First-principles data

MoSSe in Cm, biaxially strained by +1.5% in the (100) plane by HSE06+D3(BJ) (remark: without LO-TO splitting) -> ω_max(Γ) 460 1/cm; vs experimental value: MoSSe (Janus 2H-type monolayer, P3m1): highest zone-centre phonon 441 cm⁻¹ (monolayer, 298 K, Raman)
tetragonal SiS2 in I-42d, +1.6% biaxial strain in the (100) plane by sX-LDA -> computed E_gap 3.78 eV
ordered HgS0.4Te0.6 in I-4m2 by GGA-PBEsol -> K_0 48 GPa
BAl2N3 in Cc, +1% biaxial strain in the (100) plane by r²SCAN -> unit-cell edge length a 5.021 Å, cell parameter along the b axis 8.896 Å, lattice constant c 5.056 Å, density 3.311 g cm⁻³, average nearest-neighbour interatomic distance 1.694 Å, minimum first-shell coordination distance d_min of N 1.591 Å
Ga5AlSb6 in P3m1 by r²SCAN -> cell volume per atom 28.9 Å^3/atom
Ba2AsTaO6 in Fm-3m by HSE -> computed lowest direct bandgap 3.360 eV, directionally averaged hole effective mass (harmonic mean) 0.321 m0
MoRh in R-3m by LDA -> cell volume per atom 14.1 Å^3/atom
Ag2GaBS4 in I-4 by LDA -> heat of formation -0.47 eV/atom
Hf2PtSe3STe2 in Cm by HSE06+D3(BJ) -> computed E_gap 0.72 eV
Ca4BiSe2I in I4/mmm by r²SCAN -> lowest zone-center optical phonon frequency (negative if imaginary) 60.03 1/cm, average high-frequency dielectric constant 6.332, orientationally averaged refractive index in the long-wavelength limit 2.516
Pt7Te in Fm-3m by GGA-PBEsol -> heat of formation 0.05 eV/atom
In3Pt2 in C2/m by r²SCAN -> cell volume per atom 20.1 Å^3/atom
GaBP2 in R3m, -1.5% [1-100] uniaxial strain by rev-vdW-DF2 -> computed lowest direct bandgap 1.161 eV
ordered Ti0.75Zr0.25 in P-6m2 by r²SCAN-L -> heat of formation 0.06 eV/atom
HfTaAu in P4/nmm by GAM -> heat of formation -0.17 eV/atom
CaZnGa2Al in I-4m2, biaxially strained by +1.5% in the (001) plane by BLYP -> cell volume per atom 21.3 Å^3/atom
CsNaLiLaI6 in R3 by HSE (remark: doubtful: it includes the strain energy of another functional's geometry) -> energy of mixing ΔE_mix (reference states: CsNa2LaI6 and CsLi2LaI6, both in space group R3) -2.115 meV/atom
Sc4InGaN6 in P2/m by r²SCAN -> cell volume per atom 11.3 Å^3/atom
LaSeO3F in P-1, -3% [001] uniaxial strain by GGA-PBEsol -> lowest zone-center optical phonon frequency (negative if imaginary) 36.69 1/cm, average high-frequency dielectric constant 3.071, orientationally averaged refractive index in the long-wavelength limit 1.752
Cs2TaNbO6 in Imm2 by MS0 (remark: doubtful: it includes the strain energy of another functional's geometry) -> heat of formation -2.59 eV/atom
AgAl7 in P-1 by r²SCAN -> unit-cell edge length a 4.900 Å, cell parameter along the b axis 4.956 Å, lattice constant c 5.659 Å, density 3.803 g cm⁻³, average nearest-neighbour interatomic distance 2.812 Å
Ni4PtAl5 in P4/mmm by GGA-PBEsol -> computed E_gap 0.00 eV
ordered Mo0.75W0.25O3 in P4 by r²SCAN (remark: doubtful: the cell and its end members may not have kept one structure) -> energy of mixing ΔE_mix (reference states: WO3 and MoO3, both in space group P4/ncc) 2.960 meV/atom
BaCaAuSb in F-43m by GGA-PBEsol -> heat of formation -0.86 eV/atom
Cu2ZnSiSSe3 in Cm, +0.8% biaxial strain in the (001) plane by HSE -> computed E_gap 1.73 eV
TiAg2Zn in I4/mmm by HSE -> computed E_gap 0.00 eV
MgMoPd6 in P4/mmm by PET-OMAD-S (machine-learned potential) (remark: without LO-TO splitting) -> ω_max(Γ) 256 1/cm
Cu2InAlS4 in I-42m, -4.5% [001] uniaxial strain by r²SCAN -> E_strain 6.802 meV/atom, stress along the uniaxial loading direction (positive for tension) -2.348 GPa
Ca2Cu2AsSb in P-6m2, biaxially strained by -1.2% in the (10-10) plane by r²SCAN -> cell volume per atom 21.3 Å^3/atom
MgAl2TiO6 in R3, -2.4% [0001] uniaxial strain by GGA-PBEsol -> E_strain 5.024 meV/atom, stress along the uniaxial loading direction (positive for tension) -7.173 GPa
Zr4PtNi in P4/mmm by r²SCAN -> unit-cell edge length a 3.299 Å, lattice constant c 10.63 Å, density 8.883 g cm⁻³, average nearest-neighbour interatomic distance 2.846 Å, average distance from Ni to its 8 nearest neighbors 2.814 Å
KNa2ZnH5 in Immm by r²SCAN -> cell volume per atom 12.9 Å^3/atom